DFT results

We ran r²SCAN on TaNb5C6 (space group P6_3/mcm) and found that its cell volume per atom is 11.2 A^3/atom.
When KBi2 (space group C2/m) is calculated with r2SCAN+rVV10, the cell volume per atom is 38.2 A^3/atom.
We ran r2SCAN+rVV10 on BeSi2Te (space group R3m) and found that its cell volume per atom is 21.2 A^3/atom.
When HfGe(PO4)2 (space group C2) is calculated with HSE, the cell volume per atom is 18.1 A^3/atom.
When Nb5Tc4Ir (space group P4/mmm) is calculated with r²SCAN, the cell volume per atom is 16.1 A^3/atom.
We ran r²SCAN on Cs4Na2Gd2H3F9 (space group Pm-3m) and found that its cell volume per atom is 19.0 A^3/atom.
When Nb20Co3Pt6Al (space group Pm) is calculated with r²SCAN, the cell volume per atom is 16.6 A^3/atom.
We ran r2SCAN+rVV10 on Na4W5S20 (space group P1) and found that its cell volume per atom is 23.3 A^3/atom.
When WPd3 (space group P6_3/mmc) (non-spin-polarized) is calculated with r²SCAN, the cell volume per atom is 14.9 A^3/atom.
We ran r²SCAN on Th4TiN5 (space group Pmmn) and found that its cell volume per atom is 16.0 A^3/atom.
We ran r2SCAN+rVV10 on Sc2SnTe (space group I4_1/amd) and found that its cell volume per atom is 25.3 A^3/atom.
We ran r2SCAN+rVV10 on BiAlSe3 (space group Ama2) and found that its cell volume per atom is 29.2 A^3/atom.
We ran r²SCAN on Ba3Sc2Cr2As2O5 (space group I4/mmm) and found that its cell volume per atom is 17.9 A^3/atom.
We ran r2SCAN+rVV10 on SrCuInS3 (space group Cmcm) and found that its cell volume per atom is 20.5 A^3/atom.
We ran HSEsol on NaCd26Se26I (space group F-43m) and found that its cell volume per atom is 28.4 A^3/atom.
When K3GeTe3 (space group C2/c) is calculated with r2SCAN+rVV10, the cell volume per atom is 36.7 A^3/atom. Experiment gives it a volume of 37.66 Å³/atom (diffraction).
We ran SCAN on NaGeTaO5 (space group C2/c) and found that its cell volume per atom is 12.7 A^3/atom. In experiments on NaGeTaO5 (C2/c), the volume is 12.75 Å³/atom (diffraction).
We ran r²SCAN on V3Mo2Re4N8 (space group Pmn2_1) and found that its cell volume per atom is 10.2 A^3/atom.
When Cd2Zn2PSeSBr (space group P2221) is calculated with r²SCAN, the cell volume per atom is 25.0 A^3/atom.
When Pt2PbTe (space group R3m) is calculated with r²SCAN, the cell volume per atom is 23.9 A^3/atom.
We ran r2SCAN+rVV10 on 4H-InAs and found that its cell volume per atom is 28.1 A^3/atom. In the lab, InAs (F-43m) shows a volume of 27.79 Å³/atom (diffraction).
When CsRu4GaAl2Ge (space group P4/nmm) is calculated with r2SCAN+rVV10, the cell volume per atom is 17.8 A^3/atom.
When Na2Cu2MgZnTe4 (space group Pm) is calculated with r²SCAN, the cell volume per atom is 26.5 A^3/atom.
When Ca5In2Pb13 (space group P4/m) is calculated with r²SCAN, the cell volume per atom is 29.2 A^3/atom.